{"compound": "Ba2SrCaSe3S", "space_group": "Pm", "method": "DFT-PBEsol", "volume [Å³/atom]": 30.4}
{"compound": "Mg3BN3", "space_group": "P4/mmm", "system": "+0.75% biaxial strain in the (100) plane", "method": "DFT-r2SCAN", "volume [Å³/atom]": 10.8, "measured": "unstrained Mg3BN3 (P63/mmc): volume = 12.46 Å³/atom (diffraction)"}
{"compound": "tetragonal Fe2Hf3Ni", "space_group": "P4/mmm, no. 123", "method": "DFT-PBEsol", "volume [Å³/atom]": 15.1}
{"compound": "orthorhombic AlMg2Si2", "space_group": "Immm, no. 71", "method": "DFT-PBEsol", "volume [Å³/atom]": 17.9}